Simulation summary

With DFT (PBEsol), we obtain for intermetallic TiRhAl2 (space group #99) an elastic stiffness c44 of 112.7 GPa.
Calculations on Mn2BiS (manganese bismuth sulfide) (space group #166) with SevenNet-l3i5 (machine-learned potential) yield an elastic stiffness c44 of 26.13 GPa, a Poisson's ratio νH in the Hill approximation of 0.387, a polycrystalline longitudinal elastic wave velocity vl of 3.585 km/s, a polycrystalline transverse sound velocity of 1.540 km/s and a Debye temperature ΘD from the average sound velocity of 198.3 K.
With r2SCAN meta-GGA, we obtain for tetragonal barium molybdate an elastic stiffness c44 of 28.99 GPa, a maximum phonon frequency at Γ (simulation cell) of 902.0 1/cm, a Poisson's ratio νH in the Hill approximation of 0.321, a polycrystalline longitudinal elastic wave velocity vl of 4.476 km/s, a polycrystalline transverse sound velocity of 2.296 km/s and a Debye temperature ΘD from the average sound velocity of 299.2 K. Experimentally, it has a Debye temperature of 295 K (calorimetric, relaxation calorimetry at very low temperatures).
Calculations on ordered Sn0.125Ge0.125Si0.75 (space group #111) with DFT (PBEsol) yield an elastic stiffness c44 of 61.20 GPa, a Poisson's ratio νH in the Hill approximation of 0.241, an empirical Vickers hardness estimate of 7.650 GPa, a polycrystalline longitudinal elastic wave velocity vl of 6.600 km/s, a polycrystalline transverse sound velocity of 3.856 km/s and a Debye temperature ΘD from the average sound velocity of 454.9 K.
Calculations on ordered Sc0.625Al0.375N (space group #166) with PET-MAD-S 1.6 (machine-learned potential) yield an elastic stiffness c44 of 156.8 GPa, a Poisson's ratio νH in the Hill approximation of 0.195, a polycrystalline longitudinal elastic wave velocity vl of 10.10 km/s, a polycrystalline transverse sound velocity of 6.215 km/s and a Debye temperature ΘD from the average sound velocity of 943.5 K.
Calculations on ordered CdGe0.5Si0.5As2 (space group #82) with PET-OMAD-S (machine-learned potential) yield an elastic stiffness c44 of 37.29 GPa, a maximum phonon frequency at Γ (simulation cell) of 369.1 1/cm, a Poisson's ratio νH in the Hill approximation of 0.298, a polycrystalline longitudinal elastic wave velocity vl of 4.325 km/s, a polycrystalline transverse sound velocity of 2.320 km/s and a Debye temperature ΘD from the average sound velocity of 266.0 K.
Calculations on PdInSb (palladium indium antimonide) (space group #129) with MACE-MPA-0 (machine-learned potential) yield an elastic stiffness c44 of 18.39 GPa, a Poisson's ratio νH in the Hill approximation of 0.378, a polycrystalline longitudinal elastic wave velocity vl of 3.359 km/s, a polycrystalline transverse sound velocity of 1.487 km/s and a Debye temperature ΘD from the average sound velocity of 174.5 K.
With PET-OMAD-S+D3(BJ) (machine-learned potential), we obtain for PbSi4C5 (space group #82) an elastic stiffness c44 of 191.0 GPa, a Poisson's ratio νH in the Hill approximation of 0.209, a polycrystalline longitudinal elastic wave velocity vl of 8.327 km/s, a polycrystalline transverse sound velocity of 5.053 km/s and a Debye temperature ΘD from the average sound velocity of 740.1 K.
Calculations on CaPdRuGe2 (calcium palladium ruthenium germanide) (space group #119) with PET-OMat-S (machine-learned potential) yield an elastic stiffness c44 of 46.21 GPa, a Poisson's ratio νH in the Hill approximation of 0.285, a polycrystalline longitudinal elastic wave velocity vl of 4.834 km/s, a polycrystalline transverse sound velocity of 2.651 km/s and a Debye temperature ΘD from the average sound velocity of 331.9 K.
With SevenNet-l3i5 (machine-learned potential), we obtain for intermetallic MgAg2Sn (space group #123) an elastic stiffness c44 of 11.42 GPa, a Poisson's ratio νH in the Hill approximation of 0.436, a polycrystalline longitudinal elastic wave velocity vl of 3.143 km/s, a polycrystalline transverse sound velocity of 1.056 km/s and a Debye temperature ΘD from the average sound velocity of 131.2 K.
With PET-OMAD-S (machine-learned potential), we obtain for RuPt2Ag (space group P4/mmm) an elastic stiffness c44 of 87.47 GPa, a Poisson's ratio νH in the Hill approximation of 0.309, a polycrystalline longitudinal elastic wave velocity vl of 4.496 km/s, a polycrystalline transverse sound velocity of 2.365 km/s and a Debye temperature ΘD from the average sound velocity of 319.6 K.
With PET-OMAD-S (machine-learned potential), we obtain for Cu3SbTe4 (space group I-42m) an elastic stiffness c44 of 23.85 GPa, a Poisson's ratio νH in the Hill approximation of 0.359, a polycrystalline longitudinal elastic wave velocity vl of 3.529 km/s, a polycrystalline transverse sound velocity of 1.656 km/s and a Debye temperature ΘD from the average sound velocity of 184.2 K.
With PET-OMat-S (machine-learned potential), we obtain for ordered Ta0.5Nb0.5W3 (space group #123) an elastic stiffness c44 of 98.19 GPa, a Poisson's ratio νH in the Hill approximation of 0.322, a polycrystalline longitudinal elastic wave velocity vl of 4.875 km/s, a polycrystalline transverse sound velocity of 2.497 km/s and a Debye temperature ΘD from the average sound velocity of 326.4 K.
Calculations on ScZrTi2P2 (scandium zirconium titanium phosphide) (space group #107) with PET-MAD-S 1.6 (machine-learned potential) yield an elastic stiffness c44 of 83.55 GPa, a Poisson's ratio νH in the Hill approximation of 0.248, a polycrystalline longitudinal elastic wave velocity vl of 6.719 km/s, a polycrystalline transverse sound velocity of 3.887 km/s and a Debye temperature ΘD from the average sound velocity of 505.3 K.
Calculations on Cs2Y2S3Te (space group P3m1) with MACE-MPA-0 (machine-learned potential) yield an elastic stiffness c44 of 21.14 GPa, a Poisson's ratio νH in the Hill approximation of 0.244, a polycrystalline longitudinal elastic wave velocity vl of 3.861 km/s, a polycrystalline transverse sound velocity of 2.246 km/s and a Debye temperature ΘD from the average sound velocity of 234.2 K.
With SevenNet-l3i5 (machine-learned potential), we obtain for K2CdGeO4 (space group #82) an elastic stiffness c44 of 26.02 GPa, a Poisson's ratio νH in the Hill approximation of 0.356, a polycrystalline longitudinal elastic wave velocity vl of 4.069 km/s, a polycrystalline transverse sound velocity of 1.926 km/s and a Debye temperature ΘD from the average sound velocity of 248.1 K.